DFT results

Task: estimate the DFT (r2SCAN) result for copper dissolved at low concentration in Hf4NbC4N (I4/m, tetragonal).
Answer: E_sol(Cu) 2.82 eV, solution enthalpy ΔH_sol of Cu at the solid solubility limit 2.82 eV, Cu impurity relaxation volume Ω_rel 1.0 Å3 and ΔH_sol(saturation) − ΔH_sol(elemental reference) 0.00 eV

Task: estimate the DFT (r2SCAN) result for Ba12Br5F19 (P-62m, hexagonal).
Answer: magnetic moment per atom 0.00 μB/atom

Q: What does DFT (PBEsol) give for Y2Pt4GaPb (P-3m1, trigonal)?
A: The formation energy is -0.88 eV/atom.

Q: What does DFT (r2SCAN) give for the (100) surface of Y4RhSn4 (C2/m)?
A: The surface energy γ is 1.06 J/m2.

Q: What does DFT (r2SCAN) give for Ag8In3O6 (P-3)?
A: The crystallographic density D_x is 8.70 g/cm^3, the energy above the convex hull of competing phases is 56 meV atom⁻¹, the cohesive energy is 3.60 eV/atom and the DOS at E_F is 0.09 per eV per atom.

Q: What does r²SCAN+rVV10 give for Cs8(SH)4(SeH)3F (Pm, monoclinic) (NM calculation)?
A: The average volume per atom is 27.0 Å^3/atom.

Task: estimate the DFT (r2SCAN) result for interstitial He in Th7Co4Ge2Si7 (Cmmm).
Answer: binding energy of a single interstitial He atom -1.23 eV, ΔV on adding one He atom 5.2 Å3 and net cell magnetic moment change ΔM for one added He atom -0.03 μ_B

Task: estimate the DFT (r2SCAN) result for a neutral Cd vacancy in Cs4Cd6S9 (P1) (Cd-rich).
Answer: formation energy E_f 2.22 eV

Task: estimate the r²SCAN+rVV10 result for Cu2MgGeSe4 (I-4, tetragonal).
Answer: average volume per atom 22.3 Å^3/atom

Q: What does r²SCAN+U give for Mg2VF6 (P4_2/mnm, tetragonal) (remark: the magnetic order is undecided)?
A: The max. atomic moment is 2.28 μ_B, the magnetisation μ_0M is 0.34 T and the energy advantage of parallel spin alignment over the best alternative arrangement is 0.0 meV per magnetic atom.

Task: estimate the DFT (r2SCAN) result for Sr6La6RhPd24Zn8 (Pm-3m, cubic).
Answer: crystallographic density D_x 8.26 g/cm^3, energy above the convex hull of competing phases 4 meV atom⁻¹, cohesive energy 4.07 eV/atom and DOS at E_F 0.30 per eV per atom

Task: estimate the DFT (r2SCAN) result for RaScO3 (Pm-3m, cubic).
Answer: magnetic moment per atom 0.20 μB/atom

Task: estimate the r²SCAN+rVV10 result for Ag2CuNbTe4 (P-42m).
Answer: average volume per atom 29.6 Å^3/atom

Task: estimate the DFT (r2SCAN) result for ScZr2O2 (R-3m).
Answer: average volume per atom 14.1 Å^3/atom

Q: What does r²SCAN+rVV10 give for yttrium iodide (R-3, rhombohedral) (NM calculation)?
A: The average volume per atom is 42.2 Å^3/atom.
Experiment gives YI3 (R-3) a volume of 42.23 Å³/atom (293 K, diffraction).

Task: estimate the r²SCAN+U+rVV10 result for CuFe3(PO4)4 (Pm, monoclinic).
Answer: magnetic moment per atom 0.12 μB/atom